Q: What does HSE06@PBE give for monoclinic selenium [P21/c, monoclinic]?
A: The calculated direct band gap is 1.983 eV.
Measurements on it find an optical gap of 2.2 eV (300 K, optical transmission).

Q: What does DFT (PBEsol) give for Sr6CN2Te [P4/mmm, tetragonal] (pressure: 6 GPa) (remark: doubtful: the gap is so narrow that the bands may be crossed or inverted)?
A: The calculated direct band gap is 0.067 eV.